Computed values

| compound | space group | case | method | remark | volume [Å^3/atom] | measured |
|---|---|---|---|---|---|---|
| PdPtGeSi | Pm | under 10 GPa pressure | PBE | - | 15.1 | - |
| BaSr2Nb3O9 | P4/mmm | +2.4% biaxial strain in the (110) plane | PET-OMat-S (machine-learned potential) | - | 14.3 | - |
| K₂CoNiF₆ | P4/mmm | - | WC | doubtful: a missing or small moment may come from starting with too little spin, or none | 12.4 | - |
| HfRu₂NiSi₄ | Pm | under uniaxial strain of +1% in the [001] direction | r2SCAN | - | 14.4 | - |
| Ga₂Al | I4/mmm | - | PBE | - | 17.9 | - |
| HgCr2S4 | Fd-3m | -1% uniaxial strain along [001] | PBEsol | - | 18.7 | - |
| FeCoPdNi | Pmm2 | - | PBE | - | 12.3 | - |
| SiO₂ | Pna2₁ | under uniaxial strain of +3.6% in the [010] direction | PET-OMat-S (machine-learned potential) | - | 16.1 | unstrained SiO2 (P3221): volume 12.56 Å³/atom (diffraction) |
| ordered Mg₀.₅Cd₀.₅Te | R3m | +1.5% biaxial strain parallel to (0001) | PBEsol | - | 34.4 | - |
| Heusler MnRu2Si | Fm-3m | - | PBEsol | - | 12.5 | - |
| LaIr2Si2 | P4/nmm | +2% uniaxial strain along [001] | PET-MAD-S 1.6 (machine-learned potential) | - | 17.8 | unstrained LaIr2Si2 (I4/mmm): volume 17.18 Å³/atom (diffraction) |
| Hf₂ZrTaO₈ | Amm2 | under uniaxial strain of -3% in the [010] direction | PBEsol | - | 10.7 | - |
| ordered Hg₀.₅Zn₀.₅Se₀.₅Te₀.₅ | P3m1 | - | LDA | - | 27.2 | - |
| ordered Na₀.₅Li₀.₅Ta₀.₅Nb₀.₅O₃ | R3 | under uniaxial strain of +1% in the [11̄00] direction | PET-MAD-S 1.6 (machine-learned potential) | - | 11.4 | - |
| PdNi | R3̄m | under uniaxial strain of -0.5% in the [112̄0] direction | MEAM (force field) | - | 13.2 | - |
| NaCl-type RbCl | - | - | RPBE | - | 41.2 | volume 35.60 Å³/atom (diffraction) |
| α-Si3N4 | P31c | -1% uniaxial strain along [1-100] | PBEsol | - | 10.5 | unstrained Si3N4 (P31c): volume 10.49 Å³/atom (diffraction) |
| TaWCo₆ | P4/mmm | -1.2% biaxial strain parallel to (001) | PBEsol | - | 11.2 | - |
| ThCoPb | P6̄2m | - | r2SCAN+rVV10 | - | 21.6 | - |
| Au3Cu3Sn5Bi | P3m1 | +1.6% biaxial strain in the (0001) plane | r2SCAN | - | 21.7 | - |
| Li₂PdO₂ | Immm | - | r2SCAN | - | 10.3 | volume 10.41 Å³/atom (diffraction) |
| Mn₂NiAuSb₂ | R3m | +1% biaxial strain parallel to (0001) | PET-OMat-S (machine-learned potential) | - | 20.0 | - |
| HCoO2 | Pnnm | - | PBEsol | - | 6.7 | HCoO2 (P63/mmc): volume 7.77 Å³/atom (diffraction) |
| ZnN₄H₈Br₂ | C2/m | -1% biaxial strain parallel to (001) | PET-MAD-S 1.6 (machine-learned potential) | - | 10.3 | - |